Calculated properties

Compound & Symmetry & Method & Remark & Magnetic moment [μB/atom] & expt. \\
\hline
Mn$_3$O$_4$Sr & Pmmm & r2SCAN+U & - & 0.0 & - \\
AuBaGaSe$_3$ & Fdd2 & r2SCAN+rVV10 & - & 0.0 & - \\
Heusler AlCo$_2$Ti & - & GGA-PBEsol & - & 0.2 & saturation moment per atom = 0.1875 μB (5 K, SQUID magnetometry) \\
MnMo$_2$W$_2$ & C2/m & r²SCAN & - & 0.0 & - \\
Ti2Mo3Al5 & P21/m & r²SCAN & - & 0.0 & - \\
MnSi$_2$W$_4$ & P2$_1$ & r²SCAN & the magnetic order is undecided & 0.1 & - \\
CrMoO$_4$ & I4$_1$md & HSE & - & 0.7 & - \\
B$_2$Co$_3$Ta & P2$_1$/m & r²SCAN & the magnetic order is undecided & 0.0 & - \\
Ra2BaIrO6 & P-1 & r²SCAN & the magnetic order is undecided & 0.1 & - \\
cubic perovskite strontium metasilicate & - & r²SCAN & - & 0.0 & - \\
Y2Mg4C3Se & P-1 & r²SCAN & - & 0.0 & - \\
AlBCoCrSe$_6$ & P3 & r2SCAN+rVV10 & the magnetic order is undecided & 0.3 & - \\
SrNiO2 & Cmcm & r2SCAN+U & - & 0.0 & - \\
AlAs$_3$Ga$_2$MgS$_2$Zn & R3m & HSE & - & 0.0 & - \\
Fe$_3$Sb$_2$ & P$\bar{6}$m2 & r2SCAN+rVV10 & - & 1.5 & - \\
AlB$_4$NO$_6$ & F$\bar{4}$3m & r²SCAN & - & 0.0 & - \\